We ran DFT-PBEsol on Li2NaPb in Fm-3m and found that its elastic stiffness constant C<sub>44</sub> is 23.77 GPa, its Poisson's ratio ν<sub>H</sub> in the Hill approximation is 0.224, its longitudinal wave velocity of the polycrystalline aggregate is 3.059 km s⁻¹, its polycrystalline transverse sound velocity is 1.824 km s⁻¹ and its Debye temperature Θ<sub>D</sub> from the average sound velocity is 218.1 K.
When Ni<sub>9</sub>Fe<sub>2</sub>Mn in P4/mmm is calculated with SevenNet-l3i5 (machine-learned potential), the elastic stiffness constant C<sub>44</sub> is 105.9 GPa, the Poisson's ratio ν<sub>H</sub> in the Hill approximation is 0.307, the longitudinal wave velocity of the polycrystalline aggregate is 5.611 km s⁻¹, the polycrystalline transverse sound velocity is 2.962 km s⁻¹ and the Debye temperature Θ<sub>D</sub> from the average sound velocity is 441.9 K.
We ran MACE-MPA-0 (machine-learned potential) on InSc<sub>2</sub>YN<sub>4</sub> in R-3m and found that its elastic stiffness constant C<sub>44</sub> is 94.20 GPa, its Poisson's ratio ν<sub>H</sub> in the Hill approximation is 0.247, its longitudinal wave velocity of the polycrystalline aggregate is 7.461 km s⁻¹, its polycrystalline transverse sound velocity is 4.326 km s⁻¹ and its Debye temperature Θ<sub>D</sub> from the average sound velocity is 612.0 K.
When WMoS6 in P4mm is calculated with PET-MAD-S 1.6 (machine-learned potential) (remark: doubtful: it relaxed to a cell whose proportions differ from the given one's by over 8%), the elastic stiffness constant C<sub>44</sub> is 9.55 GPa, the Poisson's ratio ν<sub>H</sub> in the Hill approximation is 0.273, the longitudinal wave velocity of the polycrystalline aggregate is 4.667 km s⁻¹, the polycrystalline transverse sound velocity is 2.609 km s⁻¹ and the Debye temperature Θ<sub>D</sub> from the average sound velocity is 284.4 K.
We ran rigid-ion Morse (force field) on SnZrBa<sub>2</sub>O<sub>6</sub> in P4/mmm and found that its elastic stiffness constant C<sub>44</sub> is 89.49 GPa, its Poisson's ratio ν<sub>H</sub> in the Hill approximation is 0.252, its longitudinal wave velocity of the polycrystalline aggregate is 6.692 km s⁻¹, its polycrystalline transverse sound velocity is 3.851 km s⁻¹ and its Debye temperature Θ<sub>D</sub> from the average sound velocity is 523.0 K.
When Zn<sub>2</sub>Cd<sub>3</sub>CaO<sub>6</sub> in P3m1 is calculated with MACE-MPA-0 (machine-learned potential), the elastic stiffness constant C<sub>44</sub> is 16.56 GPa.
When rock-salt niobium carbide is calculated with DFT-PBE, the elastic stiffness constant C<sub>44</sub> is 175.5 GPa, the Poisson's ratio ν<sub>H</sub> in the Hill approximation is 0.218, the longitudinal wave velocity of the polycrystalline aggregate is 8.668 km s⁻¹, the polycrystalline transverse sound velocity is 5.205 km s⁻¹ and the Debye temperature Θ<sub>D</sub> from the average sound velocity is 764.7 K. In experiments on it, the C44 is 150 GPa (rock salt, single crystal), the Poisson's ratio is 0.21 (fcc) and the Debye temperature is 790 K (calorimetric, T³ term of the low-temperature heat capacity).
When Co<sub>8</sub>PdMg<sub>3</sub> in P-4m2 is calculated with SevenNet-l3i5 (machine-learned potential), the elastic stiffness constant C<sub>44</sub> is 64.20 GPa.
When BiGaAu<sub>2</sub>Gd<sub>2</sub> in P-6m2 is calculated with PET-OMat-S (machine-learned potential), the elastic stiffness constant C<sub>44</sub> is 31.80 GPa.
We ran PET-OMat-S (machine-learned potential) on MoTiGe in P-62m and found that its elastic stiffness constant C<sub>44</sub> is 73.79 GPa, its Poisson's ratio ν<sub>H</sub> in the Hill approximation is 0.333, its longitudinal wave velocity of the polycrystalline aggregate is 5.799 km s⁻¹, its polycrystalline transverse sound velocity is 2.900 km s⁻¹ and its Debye temperature Θ<sub>D</sub> from the average sound velocity is 385.1 K.
We ran PET-OMat-S (machine-learned potential) on ordered In<sub>0.5</sub>Al<sub>0.5</sub>N in R-3m (using the ScAlN<sub>2</sub> cell parameters) and found that its elastic stiffness constant C<sub>44</sub> is 141.0 GPa, its Poisson's ratio ν<sub>H</sub> in the Hill approximation is 0.262, its longitudinal wave velocity of the polycrystalline aggregate is 8.204 km s⁻¹, its polycrystalline transverse sound velocity is 4.659 km s⁻¹ and its Debye temperature Θ<sub>D</sub> from the average sound velocity is 716.0 K.
When Ni<sub>5</sub>Pt<sub>2</sub>Fe in P4/mmm is calculated with EAM (force field), the elastic stiffness constant C<sub>44</sub> is 100.6 GPa, the Poisson's ratio ν<sub>H</sub> in the Hill approximation is 0.357, the longitudinal wave velocity of the polycrystalline aggregate is 4.643 km s⁻¹, the polycrystalline transverse sound velocity is 2.189 km s⁻¹ and the Debye temperature Θ<sub>D</sub> from the average sound velocity is 324.9 K.
We ran r2SCAN+D3(BJ) on half-Heusler LiZnAs in F-43m and found that its elastic stiffness constant C<sub>44</sub> is 54.40 GPa, its Poisson's ratio ν<sub>H</sub> in the Hill approximation is 0.193, its longitudinal wave velocity of the polycrystalline aggregate is 5.147 km s⁻¹, its polycrystalline transverse sound velocity is 3.173 km s⁻¹ and its Debye temperature Θ<sub>D</sub> from the average sound velocity is 407.1 K.
When PdHf<sub>2</sub> in I4/mmm is calculated with PET-OMat-S (machine-learned potential), the elastic stiffness constant C<sub>44</sub> is 60.20 GPa, the Poisson's ratio ν<sub>H</sub> in the Hill approximation is 0.351, the longitudinal wave velocity of the polycrystalline aggregate is 3.785 km s⁻¹, the polycrystalline transverse sound velocity is 1.814 km s⁻¹ and the Debye temperature Θ<sub>D</sub> from the average sound velocity is 225.4 K.
We ran DFT-PBEsol on B2 AuY in Pm-3m and found that its elastic stiffness constant C<sub>44</sub> is 37.60 GPa, its Poisson's ratio ν<sub>H</sub> in the Hill approximation is 0.348, its longitudinal wave velocity of the polycrystalline aggregate is 3.627 km s⁻¹, its polycrystalline transverse sound velocity is 1.752 km s⁻¹ and its Debye temperature Θ<sub>D</sub> from the average sound velocity is 208.3 K.
When K<sub>2</sub>BaS<sub>2</sub> in P-3m1 is calculated with PET-OMAD-S+D3(BJ) (machine-learned potential), the elastic stiffness constant C<sub>44</sub> is 17.07 GPa, the Poisson's ratio ν<sub>H</sub> in the Hill approximation is 0.317, the longitudinal wave velocity of the polycrystalline aggregate is 3.980 km s⁻¹, the polycrystalline transverse sound velocity is 2.060 km s⁻¹ and the Debye temperature Θ<sub>D</sub> from the average sound velocity is 220.5 K.